First-principles data

Q: What does DFT (PBEsol) give for orthorhombic MnFePtNi3 in Pmmm, No. 47 (1/1 SL)?
A: The electronic DOS in a window of about ±0.4 eV centered on the Fermi energy is 1.283 states/eV per atom, the spin polarization near the Fermi level is -22.60 % and the maximum site-projected spin moment is 3.215 μB.

Task: estimate the HSE06 hybrid DFT result for a 2D sheet of Mn2Ga2Se5 (bilayer, 180° twist, Se above subsurface Se) (remark: doubtful).
Answer: electron affinity 4.05 eV

Q: What does HSE06 hybrid DFT give for cubic Ti3Ge in Pm-3n, No. 223 (remark: doubtful: it includes the strain energy of another functional's geometry)?
A: The ΔE_f is -0.41 eV/atom.

Q: What does HSE06 hybrid DFT give for hexagonal Pd3Cd in P6_3/mmc, No. 194?
A: The calculated VBM–CBM gap is 0.00 eV.

Q: What does r2SCAN meta-GGA give for hexagonal TaMoC2 in P-6m2, No. 187 (2/2 SL)?
A: The electronic DOS in a window of about ±0.4 eV centered on the Fermi energy is 0.460 states/eV per atom.

Task: estimate the PET-OMat-S (machine-learned potential) result for tetragonal Ti4CrWGa4 in P4/m, No. 83.
Answer: ΔE_f -0.27 eV/atom

Q: What does DFT (PBEsol) give for monoclinic CuAuAgIn in P2_1/m, No. 11 (2/2 SL)?
A: The electronic DOS in a window of about ±0.4 eV centered on the Fermi energy is 0.316 states/eV per atom.

Q: What does r2SCAN meta-GGA give for orthorhombic RhPt2Ga2 in Cmmm, No. 65?
A: The ΔE_f is -0.57 eV/atom.

Task: estimate the DFT (PBEsol) result for orthorhombic HfZrIr3Ni3 in Pmm2, No. 25 (1/1 SL).
Answer: electronic DOS in a window of about ±0.4 eV centered on the Fermi energy 0.790 states/eV per atom

Task: estimate the SCAN result for AlB2-type LuB2 in P6/mmm.
Answer: electronic DOS in a window of about ±0.4 eV centered on the Fermi energy 0.262 states/eV per atom

Q: What does PET-OMat-S (machine-learned potential) give for tetragonal PtZn3 in I4/mmm, No. 139?
A: The ΔE_f is -0.40 eV/atom.

Task: estimate the DFT-LDA result for cubic Ti3Sn in Pm-3n, No. 223 (remark: doubtful: it includes the strain energy of another functional's geometry).
Answer: ΔE_f -0.34 eV/atom

Task: estimate the r2SCAN meta-GGA result for tetragonal CoNi in P4/nmm, No. 129 (4/4 SL).
Answer: electronic DOS in a window of about ±0.4 eV centered on the Fermi energy 0.962 states/eV per atom, spin polarization near the Fermi level -73.38 % and maximum site-projected spin moment 1.952 μB
Experiment gives CoNi (alloy, Fm-3m) an ordered moment of 1.8 μB (for Co, neutron diffuse scattering).

Task: estimate the HSEsol result for SmOBr in P4/nmm.
Answer: maximum site-projected spin moment 4.917 μB

Q: What does PET-OMat-S (machine-learned potential) give for tetragonal W4Ni in I4/m, No. 87?
A: The mean atomic volume is 15.3 Å3/atom.

Q: What does DFT (PBEsol) give for tetragonal HfZrNb4N2 in P4mm, No. 99 (1/1 SL)?
A: The ΔE_f is -0.91 eV/atom.